crystal & space group & case & theory & remark & result & experiment \\
\hline
Ge1 S1 Se1 Sn1 & - & 2D form & PBE & doubtful & valence band maximum below the vacuum level 5.20 eV & - \\
zinc-blende TaN & - & - & PBEsol & - & formation energy per atom -0.82 eV/atom & TaN (hexagonal): formation enthalpy = -251 kJ/mol, or -1.3 eV/atom (298 K) \\
N8 Sn3 Zr3 & R$\bar{3}$m & - & HSE06@PBE & - & calculated lowest direct band-gap energy E$_{dir}$ 2.969 eV & - \\
As1 Ba1 Cd1 F1 & P4/nmm & +1% [001] uniaxial strain & r2SCAN & - & volume per atom 23.8 Å^3/atom & - \\
InB2N3 & P-6m2 & - & r²SCAN+rVV10 & - & mean density of states in a window of roughly ±0.4 eV centred on E$_{F}$ 0.301 states/eV per atom & - \\
TaCrN2 & Imm2 & - & MACE-MPA-0 (machine-learned potential) & without LO-TO splitting & highest phonon wavenumber at q = 0 (without LO–TO splitting) 493 cm⁻¹ & - \\
half-Heusler ScNiSb & - & - & PBE & - & Poisson's ratio ν$_{H}$ in the Hill approximation 0.237; polycrystalline P-wave velocity 5.408 km/s; polycrystalline transverse sound velocity 3.176 km/s; elastic-constant Debye temperature T$_{D}$ 392.1 K & - \\
Cs1 Lu1 S2 & P6$_{3}$/mmc & -1.5% (0001) biaxial strain & PET-OMAD-S+D3(BJ) (machine-learned potential) & - & E$_{strained}$ − E$_{unstrained}$ 4.031 meV atom⁻¹; half-trace of the in-plane stress tensor (compression negative) -1.517 GPa & - \\
Cd1 Mg2 Se4 Zn1 & R$\bar{3}$m & - & PBEsol & without LO-TO splitting & highest phonon wavenumber at q = 0 (without LO–TO splitting) 305 cm⁻¹ & - \\
ordered Sc$_{0.5}$Ga$_{0.5}$N & R$\bar{3}$m & -0.5% (0001) biaxial strain & LDA & - & calculated lowest direct band-gap energy E$_{dir}$ 2.822 eV & - \\
cubic SrTiO$_{3}$ & - & +1% [110] uniaxial strain & HSEsol & - & calculated lowest direct band-gap energy E$_{dir}$ 3.581 eV & unstrained SrTiO3 (cubic perovskite, Pm-3m): smallest direct gap = 3.77 eV (single crystal, 300 K, spectroscopic ellipsometry) \\
rock-salt TiN & - & -4.5% (001) biaxial strain, out-of-plane dimension fixed & LDA & without LO-TO splitting & highest phonon wavenumber at q = 0 (without LO–TO splitting) 706 cm⁻¹ & - \\
MnCd3SeTe3 & Amm2 & at 4 GPa & vdW-DF-cx & - & magnetization M 0.62 μB per atom & - \\
ordered Mg$_{0.5}$Zn$_{0.5}$O & P3m1 & ordered P3m1 structure with 33% unlike-atom pairs & PBEsol+D3 & - & formation energy per atom -2.16 eV/atom & - \\
Si4 Ta1 Zr1 & Amm2 & - & PBE & - & mean density of states in a window of roughly ±0.2 eV centred on E$_{F}$ 0.444 states/eV per atom & - \\
zinc-blende AlAs & F$\bar{4}$3m & -0.75% [111] uniaxial strain & PBE & doubtful: the result may have an error that comes from the set-up or the analysis & conduction-band effective mass 0.33 m_0 & unstrained AlAs (F-43m): electron mass = 0.71 m_e (density-of-states, X minimum) \\